[HSEsol+SOC] platinum silicide (PtSi) (P4/nmm, no. 129) (remark: without LO-TO splitting): highest zone-center phonon frequency = 413 cm-1
[PET-OMat-S (machine-learned potential)] In₂AlGaN₃Sb (Pm, no. 6): volume = 17 Å³/atom
[DFT-PBEsol] PbC₂Si₅ (Cm, no. 8): lowest optical phonon at the zone centre (negative if imaginary) = 51.05 cm⁻¹
[DFT-r2SCAN] YSc₃Al₂N₆ (P2/m, no. 10): volume = 11 Å³/atom
[PET-OMat-S (machine-learned potential)] Na₂Li₂HfO₄ (C2/m, no. 12): bulk modulus = 72 GPa
[DFT-r2SCAN] MgSO4 (Pmn21): bulk modulus = 86 GPa; vs lab value: MgSO4 (Cmcm): bulk modulus = 64.11 GPa (neutron powder diffraction to 6.4 GPa at room temperature)
[HSE06+D3(BJ)] HfZr₃Se₆Te₂ (P3m1, no. 156), -0.75% biaxial strain in the (0001) plane: theoretical band gap = 0.0 eV
[DFT-r2SCAN] ordered AlAs₀.₇₅Sb₀.₂₅ (P3m1, no. 156) (remark: doubtful): lattice thermal conductivity along the c axis at 300 K = 30.29 W/(m K)